Simulation summary

BaFeO3 [Pnnm] / r2SCAN+U / atomic volume: 13 A^3/atom [experiment: BaFeO3 (R3m): volume = 13.08 Å³/atom (293 K, diffraction)]
NaLiBeF$_{4}$ [#173] / DFT (r2SCAN) / theoretical density: 2.24 g/cc / signed distance to the hull of all other phases (positive above): 54 meV atom⁻¹ / cohesive energy of the solid: 4.66 eV/atom
MnSiF6 [P312], kelvin: 600 / PBEsol+DMFT on the frontier bands at 600 K, paramagnetic / paramagnetic DMFT energy gap in a low-energy model of the frontier bands: 9.3 eV / long-time local moment m$_{z}$ (frontier-band DMFT, PM phase): 5 μB / instantaneous on-site magnetic moment along a single axis from dynamical mean-field theory applied to the frontier bands: 5 μB
Na$_{4}$Cu$_{6}$O$_{5}$ [#190] / DD-r2SCANH with spin-orbit coupling / offset of the lowest direct gap above the band gap computed with DD-r²SCANH: 0.09 eV
Mg$_{6}$CdV$_{2}$O$_{12}$ [#141] / r2SCAN+U / net magnetic moment μ: 0.0 Bohr magnetons per atom
CoOs$_{4}$Ir$_{4}$ [#139] / DFT-PBE / heat of formation: 0.0 eV/atom
MgClF [P4/nmm] / rev-vdW-DF2 / atomic volume: 15 A^3/atom
Hg4CdO5 [C2] / r2SCAN+rVV10 / calculated bandgap energy: 1.3 eV
iron(II) niobate (FeNb$_{2}$O$_{6}$) [#12] / r2SCAN+U / highest magnetic moment on any atom: 3.53 μB / magnetization: 0.00 T / energy gain of the FM state over the most stable alternative spin configuration: -5 meV per magnetic atom [experiment: FeNb2O6 (Pbcn): ordered moment = 3.87 μB (for Fe, 4.2 K)]
CsI4 [P21/c] / r2SCAN+rVV10 / heat of formation: -0.8 eV/atom
SrAg$_{4}$Sb$_{2}$ [#166] / DFT-PBE / net magnetic moment μ: 0.0 Bohr magnetons per atom
SrCa$_{2}$Ag$_{2}$ [#65] / DFT (r2SCAN) / atomic volume: 32 A^3/atom
AuSnF$_{8}$ [#12] / DFT (r2SCAN) / heat of formation: -1.8 eV/atom
EuZnIO$_{6}$ [#149] / DFT (r2SCAN) / heat of formation: -1.5 eV/atom
Li$_{7}$Mg$_{4}$Bi$_{5}$ [#82] / DFT (r2SCAN) / atomic volume: 24 A^3/atom
He$_{2}$CoFeF$_{6}$ [#123] / r2SCAN+U / atomic volume: 11 A^3/atom
Sc$_{3}$NiAl$_{5}$ [#74] / DFT (r2SCAN) / heat of formation: -0.6 eV/atom
calcium selenogallate (CaGa$_{2}$Se$_{4}$) [#7] / r2SCAN+D3 / atomic volume: 27 A^3/atom [experiment: CaGa2Se4 (Fddd): volume = 25.00 Å³/atom (diffraction)]
NbSeBr [#12] / DFT (r2SCAN) / highest magnetic moment on any atom: 0.21 μB / magnetization: 0.00 T / abs(P(E$_{F}$)): 0.0 % / energy gain of the FM state over the most stable alternative spin configuration: -5 meV per magnetic atom
YCuGeH [#164] / DFT (r2SCAN) / heat of formation: -0.6 eV/atom
BaCS$_{3}$ [#62] / DFT-PBE / net magnetic moment μ: 0.0 Bohr magnetons per atom
thallium(I) orthovanadate (Tl$_{3}$VO$_{4}$) [#44] / r2SCAN+rVV10 / atomic volume: 19 A^3/atom
SrBrCl [#156] / HSE06+D3 / heat of formation: -2.5 eV/atom
Cs$_{2}$MgF$_{4}$ [#139] / G₀W₀@r2SCAN / lowest direct r2SCAN+G0W0 bandgap: 10.54 eV / r2SCAN-based G0W0 direct–fundamental gap difference: 0.18 eV